Formula  Space group  measured  Functional  Volume per atom [A^3/atom]
C15 HfV2  -  volume 16.97 Å³/atom (diffraction)  DFT-PBEsol  15.7
silicon tetraiodide (SiI4)  Pa-3, no. 205  volume 42.98 Å³/atom (diffraction)  DFT-PBEsol  42.3
bertrandite (Be4Si2O7(OH)2)  -  volume 8.94 Å³/atom (diffraction)  DFT-PBE  9.2
L12 YPt3  -  volume 16.84 Å³/atom (diffraction)  DFT-r2SCAN  17.2
copper indium telluride (CuInTe2)  I-42d, no. 122  volume 29.33 Å³/atom (diffraction)  r²SCAN+rVV10  29.8
C15 LuRh2  -  volume 17.04 Å³/atom (diffraction)  HSE06+D3  16.2
C14 ScOs2  -  -  HSE06+D3  15.9
CsCl-type ammonium chloride  P-43m, no. 215  -  DFT-PBEsol  9.0